* Nb$_{4}$Ru [I4/m]: PET-MAD-S 1.6 (machine-learned potential) (remark: without LO-TO splitting) ω$_{max}$(Γ) 222 cm⁻¹
* Ga$_{2}$S$_{3}$ [Imm2], (001) in-plane biaxial strain of -0.5%: DFT-PBEsol (remark: without LO-TO splitting) ω$_{max}$(Γ) 393 cm⁻¹ [measured: unstrained Ga2S3 (Cc): highest zone-centre phonon 411 cm⁻¹ (powder, infrared spectroscopy)]
* AgNiSb$_{2}$ [P-3m1]: SevenNet-0 (machine-learned potential) (remark: without LO-TO splitting) ω$_{max}$(Γ) 153 cm⁻¹
* CdS$_{2}$Te$_{3}$Zn$_{4}$ [R3m], (10-10) in-plane biaxial strain of +1.6%: Stillinger-Weber (force field) (remark: without LO-TO splitting) ω$_{max}$(Γ) 409 cm⁻¹
* Au$_{3}$Ta [Pmmn]: PET-OMat-S (machine-learned potential) (remark: without LO-TO splitting) ω$_{max}$(Γ) 162 cm⁻¹
* AlTlBi2 [I-42d]: DFT-PBEsol (remark: without LO-TO splitting) ω$_{max}$(Γ) 273 cm⁻¹
* Mn$_{5}$SSe$_{3}$Te [R3m], using the Zn$_{5}$SSe$_{3}$Te cell parameters: DFT (r2SCAN) (remark: without LO-TO splitting) ω$_{max}$(Γ) 349 cm⁻¹
* Ga$_{2}$In$_{3}$P$_{4}$Sb [R3m], +1.6% (0001) biaxial strain, out-of-plane dimension fixed: DFT (r2SCAN) (remark: without LO-TO splitting) ω$_{max}$(Γ) 350 cm⁻¹